DFT results

According to DFT-PBEsol, a neutral Co antisite on the Sb site (Co$_{\mathrm{Sb}}$) (next to 2 Co) in RhCo$_3$Sb$_{12}$ in R$\bar{3}$ (32-atom simulation cell, with respect to the elemental phases) has a formation energy of 3.21 eV.
At the BEEF-vdW level, Pt2NiIn4 in R-3m shows a density of states within about 0.2 eV of the Fermi level of 0.517 states/eV per atom.
At the optB88-vdW level, SrBi$_2$O$_6$(11$\bar{2}$0) in P$\bar{3}$1m (11.2 Å slab) shows an ionization potential of 7.23 eV.
At the DFT-PBEsol level, KAuS$_3$(001) in C2/c (13.8 Å slab) shows a surface energy of 0.11 J/m².
According to PET-OMat-S (machine-learned potential), Si incorporated on the Al sublattice (Si$_{\mathrm{Al}}$) (5-fold site) in Y$_3$Ag$_3$Al$_8$ in C2/m (1/16 substitution) has a substitution energy of 0.02 eV.
At the TM level, a (100)-cut slab of Nb$_2$Au (approximately 8 Å thick, with Ta on the outermost Nb sites) shows a work function of 3.91 eV.
At the r2SCAN+rVV10 level, Ta2TiO6 in P42/mnm shows a density of states within about 0.4 eV of the Fermi level of 0.401 states/eV per atom, a spin polarisation near the Fermi level of 42.28 % and a largest spin moment on one atom of 0.934 μB.
At the r2SCAN+D3(BJ)-ATM level, BaMg3Ga2 in P-1 shows a density of states within about 0.4 eV of the Fermi level of 0.441 states/eV per atom.
According to DFT-HSE06, the (10-10) surface of BaIrRh2In4 in R-3m (5.2 Å film) has a calculated band gap of 0.00 eV.
At the vdW-DF3-opt2 level, TiNbSe in P4/nmm shows a density of states within about 0.4 eV of the Fermi level of 0.649 states/eV per atom.
At the DFT-PBEsol level, Hf$_2$Pt$_2$AlSb in I$\bar{4}$2d shows an elastic constant C44 of 78.76 GPa, a highest zone-centre vibration of the computed cell of 303.4 cm⁻¹, a Poisson's ratio (Hill average) of 0.305, a longitudinal speed of sound in a polycrystal of 4.469 km/s, a transverse speed of sound in a polycrystal of 2.369 km/s and an elastic Debye temperature of 289.8 K.
At the DFT-PBEsol level, CaCoPdGe$_2$ in I$\bar{4}$m2 shows a density of states within about 0.4 eV of the Fermi level of 0.618 states/eV per atom, a spin polarisation near the Fermi level of 3.14 % and a largest spin moment on one atom of 0.631 μB.
According to DFT (LDA), a freestanding sheet of AsSBr in P2$_1$/m (2 ML) has an electron affinity of 5.00 eV.
At the EAM (force field) level, CoPt$_3$Ni$_3$ in R3m shows an elastic constant C44 of 58.24 GPa, a Poisson's ratio (Hill average) of 0.359, a longitudinal speed of sound in a polycrystal of 4.219 km/s, a transverse speed of sound in a polycrystal of 1.980 km/s and an elastic Debye temperature of 284.9 K.
At the DFT-PBEsol level, K substituting for Ti (15-fold site) in Ti5Sn3 in P63/mcm (1 in 20) shows a substitution energy of 2.94 eV.
At the DFT-HSE06 level, Sr2CoWO6 in P21/c shows a density of states within about 0.4 eV of the Fermi level of 0.000 states/eV per atom and a largest spin moment on one atom of 2.684 μB. When it is measured, the ordered moment is 2.35 μB (powder, for Co, 4 K, neutron diffraction).
According to r2SCAN+rVV10, Pt substituting for Ca in rock-salt CaO in Fm-3m (1 in 16) has a net spin moment of the cell of 2 μB and a largest spin moment on one atom of 1.290 μB.
At the DFT-PBEsol level, the (100) surface of FeIrPt6 in I4/mmm (7.7 Å film) shows a work function of 5.51 eV.
At the DFT-PBEsol level, NaAg$_{11}$Sb$_4$O$_{16}$ in P2 shows a formation energy of -0.72 eV per atom.
According to DFT-HSE06, Sc$_2$W$_2$C$_3$ in P$\bar{1}$ has a density of states within about 0.4 eV of the Fermi level of 0.252 states/eV per atom.
At the DFT-r2SCAN level, a neutral Ti vacancy (V$_{\mathrm{Ti}}$) in MgTiGa$_2$ in P4/mmm (periodic cell with 32 atoms) shows a density of states within about 0.4 eV of the Fermi level of 0.393 states/eV per atom.
At the DFT-HSE06 level, a neutral Cd vacancy (V$_{\mathrm{Cd}}$) (site 2 of 2) in ordered Cd$_{0.5}$Zn$_{0.5}$S in Cm (periodic cell with 32 atoms) shows a calculated widest gap near the Fermi level of 2.212 eV and a calculated gap between filled and empty levels of 0.000 eV.
According to SevenNet-0 (machine-learned potential), Te incorporated on the As sublattice (Te$_{\mathrm{As}}$) (site 1 of 5) in Ga$_3$Al$_4$P$_2$As$_5$ in R3m (1/15 substitution) has a substitution energy of 0.31 eV.
At the PET-OMat-S (machine-learned potential) level, MoRuNi(010) in P2$_1$/m (4.2 Å slab) shows a surface energy of 2.31 J/m².